Task: estimate the r2SCAN result for InGaSb2 (P4/mmm) (+3% uniaxial strain along [110]).
Answer: mean atomic volume 26.6 Å³ per atom

Task: estimate the PBEsol result for Co8Fe4GeSi3 (Pm-3m, cubic).
Answer: mean atomic volume 10.8 Å³ per atom

Q: What does LDA give for perfluoropentacene (C22F14) (C2/m, monoclinic)?
A: The mean atomic volume is 11.3 Å³ per atom.
As measured, C22F14 (C2/m) has a volume of 12.50 Å³/atom (diffraction).

Q: What does PBEsol give for hexagonal iron germanide (P6/mmm, hexagonal) (uniaxial strain ε = +2.4% along [11-20])?
A: The mean atomic volume is 14.0 Å³ per atom.
In experiments on unstrained FeGe (P213), the volume is 12.89 Å³/atom (diffraction).

Q: What does r2SCAN+D3(BJ) give for C20H17N3O3 (P1, triclinic) (at 2 GPa)?
A: The mean atomic volume is 8.5 Å³ per atom.
Experiment gives C20H17N3O3 (P1) at ambient pressure a volume of 10.45 Å³/atom (293 K, diffraction).

Q: What does r2SCAN give for Be3HgS3Te (R3m, rhombohedral)?
A: The mean atomic volume is 19.2 Å³ per atom.

Task: estimate the r2SCAN result for CuTi2V3 (R-3m, rhombohedral).
Answer: mean atomic volume 14.3 Å³ per atom

Task: estimate the PBEsol result for Au4CaSn (F-43m, cubic).
Answer: mean atomic volume 20.1 Å³ per atom

Q: What does PET-OMAD-S (machine-learned potential) give for GeSn11 (P31m, trigonal)?
A: The mean atomic volume is 33.7 Å³ per atom.

Task: estimate the rev-vdW-DF2 result for HfTe8Ti2Zr (P2/m, monoclinic) (uniaxial strain ε = -0.75% along [100]).
Answer: mean atomic volume 28.1 Å³ per atom

Task: estimate the HSE06 result for Ba2O5Sc2 (P4/mmm, tetragonal).
Answer: mean atomic volume 15.7 Å³ per atom

Task: estimate the HSE06 result for Gd2S3-type yttrium oxide (Pnma, orthorhombic).
Answer: mean atomic volume 12.7 Å³ per atom
Experimentally, Y2O3 (Ia-3) has a volume of 14.91 Å³/atom (diffraction).

Task: estimate the PBEsol result for Cu2O4ScY (P-3m1, trigonal) (biaxially strained by -1.2% in the (0001) plane).
Answer: mean atomic volume 13.6 Å³ per atom

Q: What does MACE-MPA-0 (machine-learned potential) give for B4BiAsSb2 (Amm2)?
A: The mean atomic volume is 17.8 Å³ per atom.

Q: What does SevenNet-l3i5 (machine-learned potential) give for KOP2RbSc2 (I4mm, tetragonal)?
A: The mean atomic volume is 23.4 Å³ per atom.

Task: estimate the PBEsol result for AlGa (R-3m, rhombohedral) (biaxially strained by -0.5% in the (0001) plane) (remark: doubtful: the k-mesh, or the interpolation on it, may be too coarse).
Answer: mean atomic volume 16.6 Å³ per atom

Task: estimate the r2SCAN result for C6Hf4Nb3 (R-3m, rhombohedral).
Answer: mean atomic volume 13.7 Å³ per atom

Q: What does PET-OMAD-S (machine-learned potential) give for CuGe2P3 (Imm2, orthorhombic)?
A: The mean atomic volume is 19.0 Å³ per atom.

Q: What does r2SCAN give for AgAlS4Sn (C2, monoclinic)?
A: The mean atomic volume is 23.9 Å³ per atom.

Task: estimate the optB86b-vdW result for TaRuCu4 (F-43m).
Answer: mean atomic volume 12.7 Å³ per atom

Task: estimate the BEEF-vdW result for Hf2Se6Sn (P-31m, trigonal).
Answer: mean atomic volume 28.6 Å³ per atom

Task: estimate the LDA result for FKO3SiSr (P-6m2, hexagonal).
Answer: mean atomic volume 16.9 Å³ per atom

Q: What does r2SCAN give for KLaO6SnZr (I-4, tetragonal)?
A: The mean atomic volume is 13.6 Å³ per atom.

Task: estimate the PBEsol result for AsRh2Si (Pmc2_1, orthorhombic).
Answer: mean atomic volume 14.5 Å³ per atom